DFT results

PBEsol predicts that layered perovskite Sr2RuO4 (I4/mmm) has a cell volume per atom of 13.3 Å³/atom. As measured, Sr2RuO4 (I4/mmm) has a volume of 13.63 Å³/atom (295 K, diffraction).
PBE0@PBE gives GaAlO3 (Cm) (+3% [100] uniaxial strain) a calculated minimum direct energy gap of 5.467 eV. Experiment gives GaAlO3 (alloy, R-3c) a band gap of 6.45 eV (film, XPS energy-loss onset).
PBEsol predicts that Ti3GeO4 (Imm2) has a density ρ of 5.490 g cm⁻³, a mean NN distance of 2.081 angstrom, a lattice parameter a of 2.763 angstrom, a lattice parameter b of 12.09 angstrom, a cell length c of 5.074 angstrom and an average nearest-neighbor distance at the 4-coordinate Ge site of 2.359 angstrom.
PET-MAD-S 1.6 (machine-learned potential) predicts that NaNbS2 (P63/mmc) (-3.6% biaxial strain in (10-10), no Poisson relaxation) (remark: without LO-TO splitting) has an ω_max(Γ) of 435 cm⁻¹.
GFN1-xTB (tight binding) predicts that beta-tin silicon (-1% isotropic strain within the (001) plane) has a lowest optical-branch frequency at the BZ center (negative for an imaginary mode) of 139.1 cm⁻¹.
B3LYP gives LiAgS2 (Pnnm) a calculated band-gap energy of 1.47 eV.
PBEsol gives Pb2AsVO6 (Amm2) a density ρ of 6.873 g cm⁻³, a mean NN distance of 1.871 angstrom, a lattice parameter a of 7.481 angstrom, a lattice parameter b of 5.953 angstrom, a cell length c of 6.905 angstrom and an average nearest-neighbor distance at the 6-coordinate As site of 2.270 angstrom.
GFN1-xTB (tight binding) predicts that Pb4ZnSe5 (I4/mmm) has a C44 of 11.22 GPa and a ν_VRH of 0.326.
PBE+D3(BJ) predicts that ZnSiN2 (zinc silicon nitride) (R3m) (+1.6% isotropic strain within the (0001) plane) has a cell volume per atom of 10.8 Å³/atom.
PET-MAD-S 1.6 (machine-learned potential) gives alpha-LiH2N (I-4) (-1.5% isotropic strain within the (110) plane) an E_strain of 0.761 meV per atom and an average in-plane stress (σ_xx + σ_yy)/2 (tensile > 0) of -1.051 GPa.
PBE predicts that LiOsO3 (lithium osmate) (R-3c) has a DOS within ~0.2 eV of E_F of 0.548 states/eV per atom, a G_VRH of 88.03 GPa, a Young's modulus (Voigt–Reuss–Hill average) of 226.1 GPa, a C11 of 318.1 GPa, a C12 of 113.5 GPa and a C13 of 127.1 GPa.
PBEsol predicts that ε-tantalum nitride (P-62m) (-3% isotropic strain within the (0001) plane) has a DOS within ~0.2 eV of E_F of 0.094 states/eV per atom, an E_strain of 46.80 meV per atom and an average in-plane stress (σ_xx + σ_yy)/2 (tensile > 0) of -22.35 GPa.
PBEsol predicts that Cs4Sb3Cl3 (Cm) has an E_f of -1.03 eV atom⁻¹.
PBE gives Ta3MoS5Se3 (Cm) (remark: doubtful: it includes the strain energy of another functional's geometry) an E_f of -0.95 eV atom⁻¹.
PBEsol predicts that IrRhAg6 (P-6m2) has an E_f of 0.34 eV atom⁻¹.
PBE gives HfTiVN3 (P-3m1) (P-3m1 atomic arrangement with 0% mixed pairs) (remark: doubtful: it includes the strain energy of another functional's geometry) an E_f of -1.56 eV atom⁻¹.
RPBE predicts that CoTa2O6 (cobalt tantalate) (P42/mnm) (+0.75% [100] uniaxial strain) has a largest on-site spin moment of 2.590 Bohr magnetons.
r²SCAN predicts that TaNbO5 (Cm) (-1.5% biaxial strain in the (001) plane) has a directionally averaged hole effective mass (harmonic mean) of 1.288 m_0 and an average in-plane stress (σ_xx + σ_yy)/2 (tensile > 0) of -2.619 GPa.
PBEsol predicts that LiScO2 (lithium scandate) (P41212) (with the lattice vectors of LiAlO2) has a calculated band-gap energy of 4.43 eV.
r²SCAN gives monoclinic ZrO2 (P21/c) an E_f of -3.75 eV atom⁻¹. Measurements on it find a formation enthalpy of -1100.6 kJ/mol (monoclinic, 298 K).
PBE predicts that CrTiHfN3 (I4mm) (shear strain of +6.75% between the [110] and [001] directions) has a net magnetization of 0.33 μB/atom.
PBEsol predicts that ordered Hf0.5Zr0.5NbO4 (Pm) has a smallest first-neighbour distance of niobium of 2.041 angstrom and a first-shell Nb bond distance (max.) of 2.179 angstrom.
SevenNet-l3i5 (machine-learned potential) gives a 2D slab of GeSc2SeTe3 an E_f of -0.98 eV atom⁻¹.
PBEsol predicts that CdMg6Se3Te4 (R3m) has a calculated minimum direct energy gap of 1.178 eV.